{"compound": "Ga2AgTi", "space_group": "P3m1", "method": "optB88-vdW", "formation energy [eV/atom]": -0.01}
{"compound": "LaKTe2", "space_group": "R-3m", "method": "PBEsol", "formation energy [eV/atom]": -1.45}
{"compound": "Nb2TaTi", "space_group": "P4mm", "method": "r2SCAN", "formation energy [eV/atom]": 0.04}
{"compound": "InBSbP", "space_group": "P3m1", "method": "PBEsol", "formation energy [eV/atom]": -0.02}
{"compound": "Al2Nb4CN", "space_group": "P-3m1", "method": "r2SCAN", "formation energy [eV/atom]": -0.72}
{"compound": "wurtzite CdSe", "space_group": "P63mc", "method": "PET-OMat-S (machine-learned potential)", "formation energy [eV/atom]": -0.62, "measured": "formation enthalpy -32.6 kcal/mol (300 K)"}
{"compound": "AgRh3", "space_group": "P4/mmm", "method": "r2SCAN", "formation energy [eV/atom]": 0.13}
{"compound": "ZnTe (zinc telluride)", "space_group": "R3m", "method": "PBEsol", "formation energy [eV/atom]": -0.40, "measured": "ZnTe (zincblende (B3), F-43m): formation enthalpy -120 kJ/mol (298 K)"}
{"compound": "Pt4Te3S", "space_group": "I-42m", "method": "PET-OMAD-S (machine-learned potential)", "formation energy [eV/atom]": -0.15}
{"compound": "InYN2", "space_group": "P3m1", "method": "PBEsol", "formation energy [eV/atom]": -0.82}
{"compound": "TiWHfC3", "space_group": "P3m1", "method": "revPBE", "remark": "doubtful: it includes the strain energy of another functional's geometry", "formation energy [eV/atom]": -0.61}
{"compound": "Al2CuCo", "space_group": "Fm-3m", "method": "PBEsol", "formation energy [eV/atom]": -0.39}
{"compound": "WTiN", "space_group": "P3m1", "method": "RPBE", "formation energy [eV/atom]": -0.64}
{"compound": "CoTe (cobalt(II) telluride)", "space_group": "P63/mmc", "method": "r2SCAN", "remark": "doubtful: a missing or small moment may come from starting with too little spin, or none", "formation energy [eV/atom]": 0.06, "measured": "formation enthalpy -37.6 kJ/mol (NiAs type, 298 K)"}
{"compound": "NbFeSb (niobium iron antimonide)", "space_group": "F-43m", "method": "WC", "formation energy [eV/atom]": -0.41}
{"compound": "TlMg2Y3", "space_group": "P-3m1", "method": "LDA", "formation energy [eV/atom]": -0.27}
{"compound": "WVHfC2", "space_group": "R3m", "method": "MACE-MPA-0 (machine-learned potential)", "formation energy [eV/atom]": -0.37}
{"compound": "RuVNbC", "space_group": "P-6m2", "method": "PET-MAD-S 1.6 (machine-learned potential)", "formation energy [eV/atom]": -0.40}
{"compound": "Zr3CN", "space_group": "R3m", "method": "PET-OMat-S (machine-learned potential)", "formation energy [eV/atom]": -1.15}
{"compound": "BeK4P2", "space_group": "R-3m", "method": "LDA", "remark": "doubtful: it includes the strain energy of another functional's geometry", "formation energy [eV/atom]": -0.40}
{"compound": "NiPdSi4", "space_group": "R-3m", "method": "LAK", "remark": "doubtful: it includes the strain energy of another functional's geometry", "formation energy [eV/atom]": -0.02}
{"compound": "Ga2La", "space_group": "P6/mmm", "method": "MACE-MPA-0 (machine-learned potential)", "formation energy [eV/atom]": -0.72, "measured": "formation enthalpy -207.6 kJ/mol (298 K, direct synthesis calorimetry)"}
{"compound": "Ti3Mo3Al2", "space_group": "R32", "method": "r2SCAN", "formation energy [eV/atom]": -0.29}
{"compound": "MgZnTe2", "space_group": "P3m1", "method": "LDA", "formation energy [eV/atom]": -0.59}
{"compound": "CaNi2Si2", "space_group": "I4/mmm", "method": "MS2", "remark": "doubtful: it includes the strain energy of another functional's geometry", "formation energy [eV/atom]": -0.49}
{"compound": "InScN2", "space_group": "P-4m2", "method": "MACE-MPA-0 (machine-learned potential)", "formation energy [eV/atom]": -0.79}
{"compound": "Na3OI", "space_group": "Pm-3m", "method": "r2SCAN", "remark": "doubtful: it includes the strain energy of another functional's geometry", "formation energy [eV/atom]": -1.47}
{"compound": "TaMoCN", "space_group": "P3m1", "method": "PBEsol", "formation energy [eV/atom]": -0.60}
{"compound": "LaScO3", "space_group": "P-6m2", "method": "LDA", "formation energy [eV/atom]": -3.56}
{"compound": "Bi2Tl2Te3Se", "space_group": "Cm", "method": "PBEsol", "formation energy [eV/atom]": -0.31}
{"compound": "HfSnC2", "space_group": "P-4m2", "method": "AM05", "formation energy [eV/atom]": 0.35}
{"compound": "NbVHfN3", "space_group": "I4mm", "method": "PBE+rVV10L", "remark": "doubtful: it includes the strain energy of another functional's geometry", "formation energy [eV/atom]": -1.34}